Simulation summary

We ran optB88-vdW on Sb2Se2Te (space group R-3m, #166) (2 GPa) and found that its atomic volume is 28.2 Å3/atom. Experimentally, Sb2Se2Te (R3m) at ambient pressure has a volume of 28.79 Å³/atom (diffraction).
We ran PET-OMat-S (machine-learned potential) on CuGeF6 (space group R-3) and found that its atomic volume is 12.4 Å3/atom.
When Pd3Ni3GeSi5 (space group P4mm, #99) (-1.2% strain applied along the [110] axis) is calculated with DFT-HSE06, the atomic volume is 12.9 Å3/atom.
When zinc-blende MgSe is calculated with DFT-r2SCAN, the atomic volume is 26.3 Å3/atom.
When In3AlSb3P (space group P3m1) is calculated with PET-OMAD-S (machine-learned potential), the atomic volume is 30.7 Å3/atom.
We ran PET-OMAD-S (machine-learned potential) on HfNb2WC4 (space group R3m, #160) and found that its atomic volume is 11.1 Å3/atom.
When Zr2Fe2GeSb (space group I-42d, #122) (FM) is calculated with DFT-r2SCAN, the atomic volume is 18.9 Å3/atom.
We ran DFT-PBEsol on BaSrIrMg (space group R3m, #160) (+1.2% (0001) biaxial strain) and found that its atomic volume is 36.1 Å3/atom.
We ran DFT (LDA) on LiSe2 (space group Pa-3, #205) and found that its atomic volume is 19.6 Å3/atom.
We ran DFT-PBEsol on TaNbAs2 (space group Imm2, #44) and found that its atomic volume is 17.1 Å3/atom.
When Zn2In2GaGe (space group P-1, #2) (67% unlike-species pairs, P-1 ordering) is calculated with DFT-r2SCAN, the atomic volume is 19.9 Å3/atom.
When NbO-type MoN is calculated with MS2, the atomic volume is 11.4 Å3/atom. In the lab, MoN (P63mc) shows a volume of 10.01 Å³/atom (diffraction).
When In4BiAs2Sb (space group P-4m2, #115) is calculated with DFT-PBEsol, the atomic volume is 32.1 Å3/atom.
When Bi2Pb2O7 (space group Fd-3m, #227) is calculated with DFT-PBEsol, the atomic volume is 14.6 Å3/atom.
We ran MACE-MPA-0 (machine-learned potential) on Y3NiZn2Al3 (space group P-62m, #189) (-2% strain applied along the [0001] axis) and found that its atomic volume is 19.8 Å3/atom.
When Sn4Ta4TeSe3 (space group I4mm, #107) is calculated with r2SCAN+D3(BJ), the atomic volume is 23.0 Å3/atom.
We ran rev-vdW-DF2 on Ga4Al4TeSe7 (space group P3m1, #156) (-1.5% (0001) biaxial strain) and found that its atomic volume is 25.1 Å3/atom.
We ran DFT-r2SCAN on La4BiAs2Te (space group P2/m, #10) and found that its atomic volume is 32.5 Å3/atom.
When SiO2 (space group I4_1/amd, #141) is calculated with DFT-r2SCAN, the atomic volume is 8.5 Å3/atom. In the lab, SiO2 (P3221) shows a volume of 12.56 Å³/atom (diffraction).
We ran DFT-PBEsol on Ge6Si3C (space group R3m, #160) and found that its atomic volume is 19.7 Å3/atom.
We ran vdW-DF3-opt2 on NaHgPbSb (space group F-43m) and found that its atomic volume is 28.0 Å3/atom.
We ran DFT-HSE06 on CoSc2O (space group R-3m) (-2% uniaxial strain along [0001]) and found that its atomic volume is 13.4 Å3/atom.
We ran rVV10 on C9H7N3OSe (space group P-1, #2) and found that its atomic volume is 10.6 Å3/atom.
When Zr2Al3 (space group Fdd2, #43) (-2% (001) biaxial strain) is calculated with rVV10, the atomic volume is 18.2 Å3/atom.
We ran HSEsol+SOC on MgHfPtZn (space group P4_2/mmc, #131) (+3.6% (001) biaxial strain) and found that its atomic volume is 17.4 Å3/atom.
When Rb2AgBr7 (space group I4/mmm, #139) is calculated with DFT-r2SCAN, the atomic volume is 36.0 Å3/atom.
When BaLuP2O8 (space group P-3m1) (+2% biaxial strain in the (0001) plane) is calculated with DFT-PBEsol, the atomic volume is 15.9 Å3/atom.
When NaBi2TaO6 (space group R3, #146) (46% unlike-species pairs, R3 ordering) is calculated with DFT-HSE06, the atomic volume is 14.8 Å3/atom.
When Fe8GaGe2 (space group Immm, #71) is calculated with DFT-r2SCAN, the atomic volume is 12.8 Å3/atom.
We ran SevenNet-l3i5 (machine-learned potential) on LiCu3 (space group Pm-3m) and found that its atomic volume is 11.9 Å3/atom.
When CoAgPtNiAl4 (space group Pmmm, #47) is calculated with DFT-HSE06 (remark: doubtful: it relaxed to a cell whose proportions differ from the given one's by over 8%), the atomic volume is 13.5 Å3/atom.
When Fe5Ge (space group P4/mmm) is calculated with r2SCAN+rVV10, the atomic volume is 12.0 Å3/atom.